First-principles data

ordered GaP$_{0.25}$As$_{0.75}$ in Pmm2 / GW (G0W0 from PBE) / computed lowest direct band-gap energy E$_{dir}$ 1.605 eV [experiment: GaP0.25As0.75 (alloy, F-43m): band gap = 1.72 eV (film, photoluminescence)]
ordered Ga$_{0.8}$Al$_{0.2}$P$_{0.4}$As$_{0.6}$ in R3m, biaxial ε$_{∥}$ = +1%, (0001) plane / HSE06 hybrid DFT / computed lowest direct band-gap energy E$_{dir}$ 1.848 eV
gamma-trigermanium tetranitride / HSE06 hybrid DFT / computed lowest direct band-gap energy E$_{dir}$ 3.485 eV
GaAlAsSb in P3m1, at 0.5 GPa / HSE06@PBE / computed lowest direct band-gap energy E$_{dir}$ 0.895 eV
Cs2SiP2 in Ibam, -1.5% uniaxial strain along [010] / r2SCAN meta-GGA / computed lowest direct band-gap energy E$_{dir}$ 1.853 eV
InB$_{2}$N$_{3}$, 2D sheet, +1.5% in-plane uniaxial strain perpendicular to the shortest lattice vector / HSE06 hybrid DFT / computed lowest direct band-gap energy E$_{dir}$ 4.339 eV
In$_{3}$Al$_{3}$PAs$_{5}$ in P3m1 / DFT-LDA / computed lowest direct band-gap energy E$_{dir}$ 0.510 eV
Cs$_{2}$FBr in P4/mmm, with the lattice vectors of Tl$_{2}$FBr / DFT (PBEsol) / computed lowest direct band-gap energy E$_{dir}$ 4.013 eV